Ga4AlInN6 [Cmmm], uniaxial strain ∥ [001]: -0.8% by GW (G0W0 from r2SCAN) -> calculated lowest direct band-gap energy E_dir 2.463 eV
Co3Ni2Cu2 [R3m] by GGA-PBEsol -> calculated bandgap 0.00 eV
FeCo2Zn [Fm-3m] by r2SCAN+SOC -> calculated bandgap 0.00 eV
Al2GeS [I-42d] by HSE -> calculated lowest direct band-gap energy E_dir 2.151 eV, hole effective mass (harmonic mean over directions) 0.535 m₀, optical transition energy (median) 4.759 eV
Ti2TaVGe2 [Immm] by MACE-MPA-0 (machine-learned potential) -> lowest optical phonon frequency at Γ (imaginary shown as negative) 117.4 cm^-1
AuSe2Br6 [P-1], pressurized to 1 GPa by rev-vdW-DF2 -> cell volume per atom 29.1 Å3/atom
Ga4Al2N5P [Cm] by r²SCAN -> cell volume per atom 12.4 Å3/atom
La3PbN2 [I4/mmm], in the La3SnN2 lattice by HSE -> N(E) within ~0.2 eV of EF 0.346 states/eV per atom
LaCuF6 [R-3m] by GGA-PBEsol -> cell volume per atom 11.8 Å3/atom
BAl4PSb4 [R3m] by GGA-PBEsol -> cell volume per atom 25.2 Å3/atom
Ir3Ag2Cu2 [I4mm] by SevenNet-l3i5 (machine-learned potential) -> lowest optical phonon frequency at Γ (imaginary shown as negative) 38.09 cm^-1
Ta2MoTe3S3 [Cm] by optPBE-vdW -> E_form -0.69 eV/atom
LuAg4 [I4/m] by optB88-vdW (remark: doubtful: it includes the strain energy of another functional's geometry) -> E_form -0.23 eV/atom
SeOH2 [Pca21], pressurized to 4.5 GPa by RS-DDH -> calculated bandgap 3.38 eV
CdTaNi2 [P4/mmm] by GGA-PBEsol -> N(E) within ~0.2 eV of EF 0.508 states/eV per atom, avg. Fermi velocity vF 4.003 10⁵ m/s, G_VRH 57.19 GPa, E_VRH 152.2 GPa, elastic stiffness constant C11 216.4 GPa, elastic stiffness constant C12 152.1 GPa
WFeB2 [Pnma], uniaxial strain ∥ [001]: +2% by AM05 -> N(E) within ~0.4 eV of EF 0.515 states/eV per atom
Sc3PtAu2 [P4/mmm] by HSE -> cell volume per atom 18.9 Å3/atom
BeMnTe2 [I-42d] by TASK -> average electron effective mass 0.81 m₀
Ti2Br5I [Amm2] by HSE06+D3 -> calculated lowest direct band-gap energy E_dir 1.644 eV
NdNiAl2 [Cmcm], +2% uniaxial strain along [001] by GGA-PBEsol (remark: doubtful: the cells may be in different spin or electronic states, so their differences needn't come from the stated change) -> elastic strain energy -6.480 meV per atom
GaIn4AsSb4 [R3m], +1.5% uniaxial deformation along [0001], cell otherwise fixed by GGA-PBEsol -> N(E) within ~0.2 eV of EF 0.079 states/eV per atom, elastic strain energy 1.885 meV per atom, uniaxial stress (+ tensile, − compressive) 1.260 GPa
Ti2TaC [P63/mmc] by HSE (remark: doubtful: the cell is unstable against strain in DFT) -> G_VRH 62.43 GPa, E_VRH 168.2 GPa, elastic stiffness constant C11 326.2 GPa, elastic stiffness constant C12 168.3 GPa, elastic stiffness constant C13 82.05 GPa, elastic stiffness constant C33 343.3 GPa
Ti3Cu4 [I4/mmm] by MACE-MPA-0 (machine-learned potential) -> cell volume per atom 14.0 Å3/atom; vs lab value: volume = 13.86 Å³/atom (diffraction)
Ti3Cu2Al [P4/mmm] by r²SCAN -> N(E) within ~0.2 eV of EF 0.991 states/eV per atom